Q: What does DD-RSH-CAM give for rhombohedral CaZn3SeTe3 in R3m (at 4 GPa)?
A: The computed band gap Eg is 3.04 eV.

Q: What does LDA give for BaAlZn2 in Fm-3m?
A: The avg. Fermi velocity vF is 8.809 10⁵ m/s.

Task: estimate the HSE06 result for rhombohedral Sc3AlN4 (scandium aluminum nitride) in R-3m.
Answer: computed band gap Eg 1.26 eV

Q: What does HSE06 give for orthorhombic intermetallic VPd2 in Cmcm (on the lattice of VCu2)?
A: The DOS near EF (about ±0.2 eV) is 0.647 states/eV per atom.

Task: estimate the MACE-MPA-0 (machine-learned potential) result for tetragonal intermetallic Ti5Rh4Al in P4/mmm (remark: doubtful: the cell is unstable against strain in DFT).
Answer: elastic stiffness coefficient c11 157.9 GPa, elastic stiffness coefficient c12 177.3 GPa, elastic stiffness coefficient c13 132.2 GPa, elastic stiffness coefficient c33 176.7 GPa and elastic stiffness coefficient c44 50.32 GPa

Task: estimate the r²SCAN+rVV10 result for rhombohedral Pb5S3Se2 in R-3m (-4.5% uniaxial strain along [0001], other dimensions held).
Answer: ΔE vs. the undeformed cell 14.73 meV atom⁻¹ and σ_uniaxial (tensile > 0) -3.897 GPa

Q: What does PET-OMat-S (machine-learned potential) give for monoclinic InAl2PAs2 in Cm?
A: The lowest optical phonon frequency at Γ (imaginary shown as negative) is 69.49 cm^-1, the orientation-averaged phonon thermal conductivity at 300 K is 19.22 W m⁻¹ K⁻¹ and the average κL at 300 K (isotopically pure) is 19.25 W m⁻¹ K⁻¹.

Task: estimate the HSE06 result for monoclinic Na2GeSeTe in P21/m.
Answer: computed band gap Eg 1.27 eV

Task: estimate the SevenNet-l3i5 (machine-learned potential) result for monoclinic CaYLiS3 (calcium yttrium lithium sulfide) in C2/m.
Answer: lowest optical phonon frequency at Γ (imaginary shown as negative) 81.16 cm^-1

Task: estimate the MS0 result for beta-NaFeO2-type MgSiN2.
Answer: computed smallest valence-to-conduction band gap at the same k-point 5.284 eV
Experiment gives MgSiN2 (Pna21) a smallest direct gap of 6.35 eV (film, optical transmittance).

Q: What does PET-MAD-S 1.6 (machine-learned potential) give for monoclinic Cs2KLa3Te6 (cesium potassium lanthanum telluride) in C2/m?
A: The Voigt–Reuss–Hill shear modulus is 14.65 GPa, the VRH-averaged elastic modulus E is 36.55 GPa, the Poisson's ratio νH in the Hill approximation is 0.247, the longitudinal sound velocity vl (polycrystalline) is 2.990 km/s, the isotropic aggregate VS is 1.733 km/s and the Debye temperature (elastic) is 164.5 K.

Task: estimate the r2SCAN result for trigonal Ti3Pt3Pb2Si (titanium platinum lead silicide) in P3m1 (remark: doubtful: two programs disagree under PBEsol).
Answer: effective mass of electrons 1.41 m0

Task: estimate the r²SCAN+D3(BJ) result for trigonal ZrSn2S3Se3 in P3m1.
Answer: unit-cell edge length a 3.738 angstrom, unit-cell parameter c 18.18 angstrom, theoretical density 4.997 g/cc and average distance from each atom to its closest neighbor 2.619 angstrom

Q: What does PBEsol give for MgAg2SnSe4 in I-4?
A: The mean atomic volume is 26.7 Å3/atom.

Task: estimate the PET-MAD-S 1.6 (machine-learned potential) result for Cu3TaS3Te in R3m.
Answer: bulk elastic modulus 40 GPa

Task: estimate the PBEsol result for tetragonal TiGeAs in I4mm.
Answer: bulk elastic modulus 119 GPa